{"formula": "breyite (CaSiO₃)", "xc": "DFT-HSE06", "calculated bandgap [eV]": 6.60}
{"formula": "HgMg₂F₆", "sg": "No. 162", "xc": "DFT-HSE06", "calculated bandgap [eV]": 5.01}
{"formula": "GaSbO₃", "sg": "No. 14", "xc": "DFT-HSE06", "calculated bandgap [eV]": 3.22}
{"formula": "SrH₂Cl₄", "sg": "No. 43", "xc": "DFT-HSE06", "calculated bandgap [eV]": 6.95}
{"formula": "Bi₂CoTm₆", "sg": "No. 189", "xc": "DFT-r2SCAN", "remark": "4f levels left out", "calculated bandgap [eV]": 0.00}
{"formula": "B32 InNa", "xc": "DFT-r2SCAN", "calculated bandgap [eV]": 0.00}
{"formula": "RaSiO3", "sg": "R-3m", "xc": "DFT-HSE06", "calculated bandgap [eV]": 4.62}
{"formula": "ordered Mg₀.₅Zn₀.₅S", "sg": "No. 33", "xc": "G0W0 with spin-orbit coupling", "calculated bandgap [eV]": 4.62}
{"formula": "Al₄Sr", "sg": "No. 139", "xc": "DFT-r2SCAN", "calculated bandgap [eV]": 0.00}
{"formula": "BeGeP₂", "sg": "No. 122", "xc": "DD-RSH-CAM with spin-orbit coupling", "calculated bandgap [eV]": 1.66}
{"formula": "HfSiO4", "sg": "I41/amd", "xc": "DFT-HSE06", "calculated bandgap [eV]": 7.28, "measured": "HfSiO4 (amorphous): band gap = 6.0 eV"}
{"formula": "PdSnAs", "sg": "P21/c", "xc": "DFT-HSE06", "calculated bandgap [eV]": 0.00}
{"formula": "Nb₃KO₈", "sg": "No. 63", "xc": "DD-RSH-CAM with spin-orbit coupling", "calculated bandgap [eV]": 5.69, "measured": "optical gap = 3.7 eV (at an unstated temperature, on a powder)"}
{"formula": "In3AlP4", "sg": "P-43m", "case": "start: r²SCAN", "xc": "GW (G0W0@r²SCAN)", "calculated bandgap [eV]": 2.12, "measured": "In3AlP4 (alloy, P63mc): band gap = 2.05 eV (nanostructure, 300 K, cathodoluminescence)"}
{"formula": "ZrSrN₂", "sg": "No. 166", "xc": "G0W0 with spin-orbit coupling", "calculated bandgap [eV]": 1.13}
{"formula": "ZnGeAsP", "sg": "No. 9", "xc": "DD-r²SCANH with spin-orbit coupling", "calculated bandgap [eV]": 1.51}
{"formula": "dimorphite (As₄S₃)", "xc": "DD-r²SCANH with spin-orbit coupling", "calculated bandgap [eV]": 3.24}
{"formula": "Sn₂O₃", "sg": "No. 148", "xc": "rev-vdW-DF2", "calculated bandgap [eV]": 2.50}
{"formula": "TiSe₃", "sg": "No. 11", "xc": "r²SCAN+rVV10", "calculated bandgap [eV]": 0.18}
{"formula": "ordered Mg₀.₇₅Zn₀.₂₅O", "sg": "No. 221", "xc": "G0W0 with spin-orbit coupling", "calculated bandgap [eV]": 5.14}
{"formula": "Al₂GaP₃", "sg": "No. 9", "xc": "r²SCANh", "calculated bandgap [eV]": 2.38}
{"formula": "Ti₄O₅", "sg": "No. 85", "xc": "DFT-r2SCAN", "calculated bandgap [eV]": 0.00}
{"formula": "PtTeO₄", "sg": "No. 84", "xc": "DFT-HSE06", "calculated bandgap [eV]": 2.35}
{"formula": "alpha-MgSO₄", "xc": "DFT-HSE06", "calculated bandgap [eV]": 7.93}